Simulation summary

| Compound | Space group | System | Functional | Remark | Calculated bandgap energy [eV] | lab value |
|---|---|---|---|---|---|---|
| PdPtZn₂O₄ (palladium platinum zinc oxide) | R-3m, no. 166 | 2:2 superlattice | PBEsol | - | 0.00 | - |
| LaAlTe2 | Pm | - | TPSSh | - | 0.78 | - |
| Ti2PSe2 | - | sheet, two layers, turned 180°, Se over P | rVV10 | - | 0.00 | - |
| MgCdZnHgSe₄ | Pm, no. 6 | 2:2 superlattice | HSE06 | - | 1.47 | - |
| Ca2PN3 | Cmc21 | - | RS-DDH | - | 4.04 | - |
| BaSrO2 | P-3m1 | 2 + 2 superlattice | r2SCAN | - | 3.09 | - |
| TiRhCu₄ intermetallic | F-43m, no. 216 | - | PBEsol | - | 0.00 | - |
| orthorhombic PdSi | - | - | r2SCAN | - | 0.00 | band gap 0 eV (B31, a metal, no gap) |
| HfTaTe₂Se₂ | Cm, no. 8 | - | rVV10 | - | 0.00 | - |
| AgAuGa₂S₄ (silver gold gallium sulfide) | I-4, no. 82 | 1:1 superlattice | PBE0 | - | 2.11 | - |
| YLuTa₂S₈ (yttrium lutetium tantalum sulfide) | P2/m, no. 10 | 2:2 superlattice | HSE12s | doubtful: differences from other cells or methods may come from unequal k-meshes, smearings or other settings | 0.97 | - |
| Ni2BC | Amm2 | 3 + 3 superlattice | PBEsol | - | 0.00 | - |
| In4AlBP2Bi4 | C222 | 1 + 1 superlattice | r2SCAN | - | 0.00 | - |
| 3R-TaS₂ | R3m, no. 160 | - | HSE06+D3(BJ) | - | 0.00 | - |
| CuInBr₄ (copper indium bromide) | I-4, no. 82 | - | HSE06 | - | 2.87 | - |
| Cs₂AgCuTe₂ (cesium silver copper telluride) | P-6m2, no. 187 | - | HSE06 | - | 1.32 | - |
| ScNi intermetallic | Pm-3m, no. 221 | - | OFR2 | - | 0.00 | - |
| Pd4Ag2ZnHg | Pmmm | 3 + 3 superlattice | HSE06 | - | 0.00 | - |
| L12 PtNi3 | Pm-3m | - | PBEsol | - | 0.00 | - |
| Ba₂ZrTiO₆ (barium zirconium titanium oxide) | P4mm, no. 99 | 2:2 superlattice | HSE06 | - | 3.25 | Ba2ZrTiO6 (alloy, Pm-3m): band gap 3.3 eV (diffuse reflectance) |
| Al2Ga2Se3STe2 | Cm | 1 + 1 superlattice | M11 | - | 6.92 | - |
| MoWCr4 | Pmma | 2 + 2 superlattice | PBEsol | - | 0.00 | - |
| Y₂Pt₂NiPdIn₂ | P3m1, no. 156 | 1:1 superlattice | HSE06 | - | 0.00 | - |
| beta-HgS | - | - | HSE06 | - | 0.43 | HgS (F-43m): optical gap 0.54 eV (film, absorption edge from transmission and reflection) |